According to PBEsol, Zn5CdTe6 (zinc cadmium telluride) in #157 (remark: doubtful) has an average high-frequency dielectric constant of 8.773 and an orientationally averaged refractive index in the long-wavelength limit of 2.962. According to PBEsol, K2AgRhF6 in Fm-3m has an average high-frequency dielectric constant of 3.626, an orientationally averaged refractive index in the long-wavelength limit of 1.904 and a birefringence (n_e − n_o) of 0.000. At the r2SCAN level, Ca3MgSe4 in Imm2 shows an average high-frequency dielectric constant of 4.249 and an orientationally averaged refractive index in the long-wavelength limit of 2.061. At the PBEsol level, Be2Hg2ZnS5 in I-4m2 (remark: doubtful) shows an average high-frequency dielectric constant of 7.385 and an orientationally averaged refractive index in the long-wavelength limit of 2.717. At the N12 level, K2O (potassium oxide) in #136 (remark: doubtful) shows an average high-frequency dielectric constant of 3.434 and an orientationally averaged refractive index in the long-wavelength limit of 1.853. According to r2SCAN, ordered Ba0.5Ca0.5O2 in #65 has an average high-frequency dielectric constant of 3.310 and an orientationally averaged refractive index in the long-wavelength limit of 1.819. At the PBEsol level, CuZn2AlTe4 (copper zinc aluminum telluride) in #121 (remark: doubtful) shows an average high-frequency dielectric constant of 9.612, an average lattice thermal conductivity at room temperature of 12.26 W/(m·K), a κ_lat ⊥ c at room temperature of 12.32 W/(m·K), a c-axis lattice thermal conductivity at room temperature of 12.12 W/(m·K), an average lattice thermal conductivity of the isotopically pure crystal at room temperature of 12.61 W/(m·K) and an orientationally averaged refractive index in the long-wavelength limit of 3.100. At the PBEsol level, Rh4As4SeS3 in #146 shows an average high-frequency dielectric constant of 19.40 and an orientationally averaged refractive index in the long-wavelength limit of 4.405. At the PBEsol level, Na4AuHCl2 in #10 shows an average high-frequency dielectric constant of 3.814 and an orientationally averaged refractive index in the long-wavelength limit of 1.953. At the r2SCAN+D4 level, SrMg2PAs in #8 shows an average high-frequency dielectric constant of 7.123 and an orientationally averaged refractive index in the long-wavelength limit of 2.669. According to PBEsol, ordered Cd0.8Mg0.2Te in #44 (remark: doubtful) has an average high-frequency dielectric constant of 8.050, an average lattice thermal conductivity at room temperature of 4.096 W/(m·K), an average lattice thermal conductivity of the isotopically pure crystal at room temperature of 4.148 W/(m·K) and an orientationally averaged refractive index in the long-wavelength limit of 2.837. According to PBEsol, GaAl2N3 (gallium aluminum nitride) in #44 has an average high-frequency dielectric constant of 5.010 and an orientationally averaged refractive index in the long-wavelength limit of 2.238. Experiment gives GaAl2N3 (alloy, P63mc) a refractive index of 2.174 (film, in the basal plane, prism coupling at 632.8 nm).